DFT results

[HSEsol] chalcopyrite AlLiTe2: calculated least direct gap = 2.96 eV, density = 4.11 g/cm³, energy above competing phases = -61 meV/atom
[r²SCAN+U+rVV10] Sr3MnTa2O9 (P-3m1): largest atomic moment = 4.14 μB, magnetisation = 0.00 T, lead of parallel spins over the best other order = -5 meV per magnetic atom
[r²SCAN+U+rVV10] Br2FFe (No. 15): density = 4.29 g/cm³, energy above competing phases = 104 meV/atom
[PBE] PdIrF8 (Imm2): magnetic moment = 0.00 μB/atom
[r2SCAN] Al2MgS4 (No. 122): density = 2.36 g/cm³, energy above competing phases = 56 meV/atom, cohesive energy = 4.30 eV/atom
[r2SCAN] Ba2KO10Ta3 (No. 107): density = 7.04 g/cm³, energy above competing phases = 34 meV/atom, cohesive energy = 6.73 eV/atom
[r2SCAN] Ag5F12H2 (No. 12): calculated least direct gap = 1.08 eV
[r²SCAN+U] Ca4Mn3O7 (No. 146): volume = 12.6 Å³/atom
[r²SCAN+D4] Cl3S (No. 2): density = 2.11 g/cm³, energy above competing phases = 83 meV/atom
[r²SCAN+rVV10] F7LaSn (No. 59): bulk modulus = 43 GPa
[r2SCAN] tetragonal BaO3Ti (No. 99): density = 5.96 g/cm³, energy above competing phases = -38 meV/atom, cohesive energy = 6.44 eV/atom [experimental value: density 5.9 g/cm³ (single crystal, given as specific gravity)]
[PBE] Al2B6Lu (No. 71): formation energy = -0.16 eV/atom
[PBEsol] Cu2GeSe3 (No. 1): formation energy = -0.16 eV/atom [experimental value: Cu2GeSe3 (Cc): formation enthalpy -173.9 kJ/mol (powder, 298 K, EMF with a solid Cu+ electrolyte)]
[r2SCAN] NaScIn2F6 (Fm-3m): volume = 15.8 Å³/atom
[r2SCAN] BiBrO2Pb (No. 63): formation energy = -1.34 eV/atom
[PBE] CuIr5Ta2 (No. 123): density = 19.37 g/cm³, energy above competing phases = 35 meV/atom, cohesive energy = 7.61 eV/atom, states at Fermi level = 0.46 per eV per atom
[r2SCAN] LiNaSi2 (No. 15): volume = 21.3 Å³/atom
[r2SCAN] Hf2NZr (No. 194): volume = 17.5 Å³/atom
[r2SCAN] ScAuAl (P-62m): formation energy = -0.82 eV/atom
[PBEsol] F4V (No. 14): width of the frontier d band = 1.35 eV, strongest hopping in the frontier d bands = 0.151 eV, dimensions in which the strong hoppings join the ions = 2, spread of the frontier d orbitals' levels = 0.41 eV
[r²SCAN+U] CrCu3Fe2O6 (No. 12): largest atomic moment = 3.98 μB, magnetisation = 0.00 T, lead of parallel spins over the best other order = -19 meV per magnetic atom
[optB86b-vdW] FTl (No. 167): formation energy = -1.73 eV/atom [experimental value: FTl (rhomb, Pbcm): formation enthalpy -325.5 kJ/mol (298 K)]
[PBE] AlCuF6 (No. 155): formation energy = -2.38 eV/atom
[HSE06] Cs2PbI2Cl2 (I4/mmm): calculated least direct gap = 3.17 eV [experimental value: optical gap 3.01 eV (diffuse reflectance)]
[PBE] As2CaIn2 (No. 166): volume = 27.6 Å³/atom
[r²SCAN+rVV10] F5RbTi (No. 139): formation energy = -3.55 eV/atom
[RPBE] GeO4Si (No. 146), compare: mixture: band gap in RPBE = 4.19 eV
[an optimally tuned hybrid with spin-orbit coupling] AgAuSe (No. 63): calculated band gap = 1.17 eV
[r2SCAN] FeIY (No. 164) (remark: the magnetic order is undecided): largest atomic moment = 1.85 μB, magnetisation = 0.16 T, size of the spin polarisation at Fermi level = 65 %, lead of parallel spins over the best other order = 0.0 meV per magnetic atom
[r2SCAN] Cu4O3 (I41/amd): largest atomic moment = 0.57 μB, magnetisation = 0.00 T, lead of parallel spins over the best other order = -30 meV per magnetic atom [experimental value: ordered moment 0.46 μB (single crystal, for Cu, single-crystal neutron diffraction)]
[HSE06] F2N3NaP2 (No. 143): volume = 13.1 Å³/atom
[r²SCAN+rVV10] Na2LiSb (P63/mmc): density = 2.86 g/cm³, energy above competing phases = 0 meV/atom, cohesive energy = 2.30 eV/atom